{"compound": "YNiPb", "space_group": "Pnma", "method": "DFT (r2SCAN)", "volume [Å3/atom]": 21.1}
{"compound": "thorium ruthenium silicide Th₂RuSi₃", "space_group": "No. 44", "method": "r²SCAN+rVV10", "volume [Å3/atom]": 20.4}
{"compound": "CdI2-type Zn(OH)₂", "method": "r²SCAN+rVV10", "volume [Å3/atom]": 7.9, "experimental value": "Zn(OH)2 (P212121): volume 10.72 Å³/atom (298 K, diffraction)"}
{"compound": "intermetallic Ca₃NiPt₂Cd₃", "space_group": "No. 189", "method": "DFT (r2SCAN)", "volume [Å3/atom]": 21.3}
{"compound": "SbSeI", "space_group": "No. 31", "method": "r²SCAN+rVV10", "volume [Å3/atom]": 34.1, "experimental value": "SbSeI (Pnma): volume 31.15 Å³/atom (diffraction)"}
{"compound": "Mg2PtSb", "space_group": "F-43m", "method": "DFT (r2SCAN)", "volume [Å3/atom]": 19.2}
{"compound": "TlPbPS4", "space_group": "Pnma", "method": "r²SCAN+rVV10", "volume [Å3/atom]": 25.0, "experimental value": "volume 25.05 Å³/atom (293 K, diffraction)"}
{"compound": "LiC₂O₂", "space_group": "No. 12", "method": "DFT (r2SCAN)", "volume [Å3/atom]": 11.0}
{"compound": "intermetallic Ti₂TcAl", "space_group": "No. 225", "method": "DFT (r2SCAN)", "volume [Å3/atom]": 15.3}
{"compound": "δ-YH₂", "space_group": "No. 225", "method": "DFT (r2SCAN)", "volume [Å3/atom]": 11.7, "experimental value": "volume 12.02 Å³/atom (diffraction)"}
{"compound": "intermetallic NaMg₃In₄", "space_group": "No. 123", "method": "DFT (r2SCAN)", "volume [Å3/atom]": 23.5}
{"compound": "B35 CoSn", "method": "DFT (r2SCAN)", "volume [Å3/atom]": 16.6}